* magnesium zinc oxide (Mg$_{4}$ZnO$_{5}$) in #12: r2SCAN mass density 4.30 g/cm³, formation energy ΔE$_{cp}$ relative to the most competing phases 18 meV per atom, E$_{coh}$ 4.94 eV atom⁻¹
* lanthanum cobalt oxide (La$_{2}$Co$_{3}$O$_{9}$) in #164: r2SCAN mean atomic volume 11 Å3/atom
* InLiSi$_{2}$N$_{4}$ in #7: HSE06 calculated minimum direct band gap 4.38 eV
* cesium rubidium chromium fluoride (CsRbCr$_{2}$F$_{6}$) in #97: r2SCAN+U largest local moment 3.09 Bohr magnetons, spontaneous magnetization 0.00 T, lowest energy among non-FM spin configurations, referenced to FM -5 meV per magnetic atom
* SbTeBr in #156: HSE06 calculated E$_{g}$ 1.3 eV
* Gadox (Gd$_{2}$O$_{2}$S): r2SCAN mean atomic volume 17 Å3/atom; vs experimental value: volume = 17.12 Å³/atom (diffraction)
* bismuth beryllium chloride (BiBeCl$_{5}$) in #15: r2SCAN+rVV10 formation energy -1.4 eV atom⁻¹
* Eu-Ga-Al compound EuGa$_{2}$Al$_{2}$ in #139: r2SCAN calculated E$_{g}$ 0.0 eV
* alpha-CsReO4 in I41/amd: r2SCAN total magnetic moment per atom 0.0 μB per atom
* ytterbium oxide (Yb$_{2}$O$_{3}$) in #164: r2SCAN calculated E$_{g}$ 0.7 eV; vs experimental value: Yb2O3 (Ia-3): band gap = 4.9 eV
* platinum tantalum sulfide (PtTa$_{2}$S$_{6}$) in #12: rev-vdW-DF2 mass density 7.46 g/cm³, formation energy ΔE$_{cp}$ relative to the most competing phases 45 meV per atom, density of states at the Fermi level 0.05 per eV per atom
* URe4B4 in P42/nmc: r2SCAN total magnetic moment per atom 0.0 μB per atom